Simulation summary

CONS (C2/c) / r2SCAN+D4 / density: 1.90 g/cm3 / E_hull (compound itself excluded from the hull): 314 meV/atom
Zr3InC (Pm-3m) / DFT-r2SCAN / volume: 19 Å³ per atom
RbCsGeF6 (F-43m) / DFT-HSE06 / calculated min. direct gap: 8.59 eV / density: 3.77 g/cm3 / E_hull (compound itself excluded from the hull): 5 meV/atom
Na7LiGe2O8 (P1) / DFT-r2SCAN / formation energy per atom: -1.9 eV per atom
AgBiCr2O6 (silver bismuth chromium oxide) (Imm2) / DFT-r2SCAN / volume: 11 Å³ per atom
YbTa2Te4 (ytterbium tantalum telluride) (Pmm2) / r2SCAN+rVV10 / magnetic moment: 0.0 Bohr magnetons per atom
MnRuBr6 (manganese ruthenium bromide) (P312) / r2SCAN+U+rVV10 / max. atomic moment: 4.44 Bohr magnetons / saturation magnetization: 0.16 T / E(lowest non-FM order) − E(FM): -42 meV per magnetic atom
YMgBC2 (C2/m), no spin / DFT-r2SCAN / volume: 14 Å³ per atom
Hf2Fe intermetallic (Fd-3m) / DFT-r2SCAN / volume: 18 Å³ per atom; vs lab value: volume 18.11 Å³/atom (diffraction)
AgFeCl6 (silver iron chloride) (P-1) / r2SCAN+U+rVV10 / magnetic moment: 0.0 Bohr magnetons per atom
SrSO4 (strontium sulphate) (Cmcm) / DFT-HSE06 / calculated bandgap energy: 7.8 eV
OsK2SbO6 (Imma) / a test of r2SCAN's magnetic order (no splitting calculated) / HSE06-calculated average altermagnetic (AM) splitting of opposite-spin bands: 0.000 eV
TiCuSn intermetallic (P6_3mc) / DFT-r2SCAN / density: 7.59 g/cm3 / E_hull (compound itself excluded from the hull): 9 meV/atom / crystal binding energy relative to isolated atoms: 4.18 eV per atom / density of states at the Fermi energy: 0.45 per eV per atom
K2MgC4 (potassium magnesium carbide) (Pn-3m) / DFT-r2SCAN / density: 1.73 g/cm3 / crystal binding energy relative to isolated atoms: 4.63 eV per atom
Ce2Ni2In intermetallic (P4/mbm) / DFT-r2SCAN / magnetic moment: 0.0 Bohr magnetons per atom
CrOHS (I4_1md) / DFT-PBE / volume: 12 Å³ per atom
Tl3SbS3 (R3m), start: r²SCAN / GW (G0W0@r2SCAN) / calculated bandgap energy: 2.2 eV; vs lab value: band gap 1.48 eV (direct)
Mg4NiS5 (R-3m) / DFT-r2SCAN / density: 3.10 g/cm3 / E_hull (compound itself excluded from the hull): 34 meV/atom / crystal binding energy relative to isolated atoms: 4.03 eV per atom
TaFeAs (tantalum iron arsenide) (Pnma), spin-unpolarized / DFT-r2SCAN / volume: 14 Å³ per atom
RbICl2 (rubidium dichloroiodate) (R-3m) / DFT-r2SCAN / formation energy per atom: -1.3 eV per atom; vs lab value: RbICl2 (Pnma): formation enthalpy -491.3 kJ/mol (powder, reaction calorimetry with aqueous silver nitrate)
ThSiO4 (thorium(IV) silicate) (I4_1/a) / DFT-r2SCAN / density: 7.45 g/cm3 / E_hull (compound itself excluded from the hull): 44 meV/atom / crystal binding energy relative to isolated atoms: 7.24 eV per atom; vs lab value: ThSiO4 (thorite, I41/amd): density 6.7 g/cm³
β-gold monoselenide / r2SCAN+rVV10 / volume: 23 Å³ per atom; vs lab value: volume 23.02 Å³/atom (diffraction)
NaCrSe2 (sodium chromium selenide) (R-3m) / r2SCAN+rVV10 / calculated min. direct gap: 1.49 eV
RbCo4O8 (P-1) / DFT-r2SCAN (remark: the magnetic order is undecided) / max. atomic moment: 0.80 Bohr magnetons / saturation magnetization: 0.01 T / unsigned degree of spin polarisation at E_F: 55 % / E(lowest non-FM order) − E(FM): -5 meV per magnetic atom
CsInBr3 (cesium indium bromide) (Fm-3m) / r2SCAN+rVV10 / density: 4.38 g/cm3 / E_hull (compound itself excluded from the hull): 17 meV/atom / crystal binding energy relative to isolated atoms: 2.99 eV per atom
Ba2FeTcO6 (barium iron technetium oxide) (P6_3mc) / DFT-r2SCAN / volume: 14 Å³ per atom
PbP2O6 (P-1) / r2SCAN+rVV10 / density: 4.60 g/cm3 / crystal binding energy relative to isolated atoms: 5.23 eV per atom; vs lab value: PbP2O6 (amorphous): density 5 g/cm³ (melt-quenched glass)
ReRu4B5 (rhenium ruthenium boride) (Amm2) / DFT-r2SCAN / E_hull (compound itself excluded from the hull): 40 meV/atom / crystal binding energy relative to isolated atoms: 6.69 eV per atom / density of states at the Fermi energy: 0.31 per eV per atom
Ca3Al2P4 (calcium aluminum phosphide) (C2/c) / r2SCAN+rVV10 / density: 2.49 g/cm3 / E_hull (compound itself excluded from the hull): -35 meV/atom / crystal binding energy relative to isolated atoms: 4.34 eV per atom; vs lab value: density 2.474 g/cm³ (monoclinic, 200 K, calculated from X-ray cell)
Ni9Bi (I4/mmm), u: 7.4, double counting: fixed, kelvin: 600 / PBEsol+DMFT at 600 K with U = 7.4 eV and a fixed double counting / share of the density of states projected onto magnetic ions at the poorer gap edge in dynamical mean-field theory (0 if there is no gap or a wide band sets it): 0.0 %
TaCrGe (P4/nmm) / DFT-r2SCAN / formation energy per atom: -0.2 eV per atom
alpha-cristobalite aluminum orthophosphate / DFT-r2SCAN / volume: 15 Å³ per atom; vs lab value: AlPO4 (P3121): volume 12.89 Å³/atom (diffraction)